Computed values

ZrI₃ (zirconium triiodide) [No. 59] by RPBE (remark: it relaxed far from the starting structure) -> calculated minimum direct band gap 0.34 eV
CsSCN [Pnma] by PBE (remark: from a calculation that gave no moduli) -> elastic stiffness constant C11 16.0 GPa, elastic stiffness constant C12 3.4 GPa, elastic stiffness constant C13 9.6 GPa, elastic stiffness constant C33 17.8 GPa, elastic stiffness constant C44 0.2 GPa, elastic stiffness constant C66 1.6 GPa
tetragonal dimanganese boride by revPBE+D3 -> lattice constant a 5.019 angstrom, c 4.097 angstrom; vs expt.: a = 5.148, c = 4.208 Å (CuAl2 type, X-ray diffraction)
BaB₆ (barium hexaboride) [No. 221] by BEEF-vdW -> formation energy from the elements -0.4 eV/atom; vs expt.: formation enthalpy = -79.6 kcal/mol (298 K)
A15 trichromium silicide by rev-vdW-DF2 -> magnetization M 0.0 μB/atom
Ag₅SbS₄ [No. 36] by PBE -> atomic volume 22 Å3/atom; vs expt.: volume = 20.87 Å³/atom (diffraction)
Cs₂Sb [No. 62] by r2SCAN -> formation energy from the elements -0.6 eV/atom
rhombohedral potassium iodate [No. 160] by revPBE+D3 -> atomic volume 18 Å3/atom; vs expt.: KIO3 (P1): volume = 17.76 Å³/atom (diffraction)